Formula  Symmetry  Case  expt.  Functional  Remark  Result
monoclinic Bi₃SbSe₃Te₃  #8  -  -  DFT (PBEsol)  -  atomic volume 30.3 Å^3/atom
wurtzite AlAs  P63mc  (11-20) surface, 16.2 Å film  AlAs (F-43m): ionisation energy = 6 eV  MS2  -  E_vac − E_VBM 5.59 eV
HfOS  P213  (001) surface, 11.3 Å film  -  r²SCAN+rVV10  doubtful: it includes the strain energy of another functional's geometry  surface energy 1.94 J/m2
Cu  -  (111) surface slab, t ≈ 10 Å, outermost Cu atoms replaced with Ni  -  DFT (PBE)  -  density of states within about 0.2 eV of the Fermi energy 1.003 states/eV per atom; spin polarization P close to the Fermi level -56.22 %; maximum local spin moment 0.411 μB
tetragonal Cs₂SnBr₅Cl  #107  -  -  DFT (PBEsol)  doubtful  hole conductivity effective mass (directional harmonic mean) 1.079 mₑ
rhombohedral InGa₃Al₂N₆  #146  -  -  HSE06@PBE  -  calculated widest DOS gap near the Fermi level EF 3.224 eV; calculated HOMO-LUMO gap 3.224 eV
trigonal Rh₃Si₂  #164  neutral silicon monovacancy (VSi), (0001) biaxial strain ε = -1%, 30-atom cell, Si-rich limit  -  DFT (PBEsol)  doubtful  defect formation energy 3.92 eV
Cs2AgInCl6 double perovskite  Fm-3m  -  volume = 28.68 Å³/atom (213 K, diffraction)  DFT (PBEsol)  -  atomic volume 28.0 Å^3/atom
monoclinic Nb₄CN (010) surface  #11  4.7 Å thick  -  r²SCAN+rVV10  -  work function Φ 3.60 eV
hexagonal NbVMo₂S₈  #187  neutral niobium-on-molybdenum antisite (Nb_Mo), 36-atom host supercell  -  DFT (r2SCAN)  -  density of states within about 0.4 eV of the Fermi energy 0.354 states/eV per atom; spin polarization P close to the Fermi level -5.80 %; total spin moment per cell 2.979 μB; maximum local spin moment 0.981 μB
trigonal GeSi₅ (11-20) surface  #156  H-terminated 7.8 Å slab  -  AM05  doubtful: it includes the strain energy of another functional's geometry  excess energy per unit surface area vs. the bulk and free H₂ molecules 0.173 J/m2
grattarolaite (Fe₃PO₇)  -  neutral copper interstitial defect (Cuᵢ), 33-atom host supercell  -  DFT (PBEsol)  not the ground state  total spin moment per cell 44 μB; maximum local spin moment 4.019 μB